First-principles data

Experiment gives ThSb (Fm-3m) a volume of 31.52 Å³/atom (diffraction). With GGA-PBEsol, we obtain for B2 ThSb a volume of 28 A^3/atom. Calculations on a neutral native Sr interstitial in Sr$_2$Cu$_6$As$_5$ (I4/mmm, tetragonal) (26-site supercell) with DFT-LDA yield a N(E) within ~0.4 eV of E$_F$ of 0.256 states/eV per atom. Calculations on a neutral Ca interstitial in CaCoGa4 (P21/m) (24-atom cell) with HISS yield a N(E) within ~0.4 eV of E$_F$ of 0.281 states/eV per atom. When PrCo2B2 (I4/mmm) is measured, the saturation moment per atom is 0.6 μB. With PBEsol+SOC, we obtain for tetragonal PrCo2B2 (I4/mmm) a net magnetization of 0.4 Bohr magnetons per atom. With HSE, we obtain for CaFe$_2$Si$_2$ (Fmmm, orthorhombic) (remark: doubtful: the cell isn't fully relaxed) a volume of 16 A^3/atom. Calculations on Sb8Te3 (C2/m) with r2SCAN+D4 yield a N(E) within ~0.4 eV of E$_F$ of 0.159 states/eV per atom. Calculations on the (10$\bar{1}$0) face of Mg$_3$Sc$_3$Pd$_2$Au (P$\bar{6}$2m, hexagonal) (slab thickness = 18.7 Å) with HSE12 yield a workfunction of 3.4 eV. Calculations on a Sn substitutional on Al in Ca$_2$Ni$_3$AlSi$_4$ (P$\bar{4}$m2, tetragonal) (1/4 substitution) with PET-MAD-S 1.6 (machine-learned potential) yield a substitution energy of 1.1 eV. With PET-OMat-S (machine-learned potential), we obtain for CaLa$_2$P (R$\bar{3}$m, rhombohedral) a min. optical phonon freq. at Γ (imag. as negative) of 51.64 1/cm. Calculations on the (1 1 0) face of Sc$_4$AuGa$_3$ (P4/mmm, tetragonal) (slab thickness = 7.1 Å) with GGA-PBEsol yield a workfunction of 4.0 eV. With r2SCAN+rVV10, we obtain for the (001) surface of RuNi5 (Pmmn) (10.0 Å film) a net magnetization of 1.0 Bohr magnetons per atom. Calculations on a neutral Pd vacancy in SrPd2In (R-3m) (32-atom cell) with r²SCAN yield a N(E) within ~0.4 eV of E$_F$ of 0.459 states/eV per atom.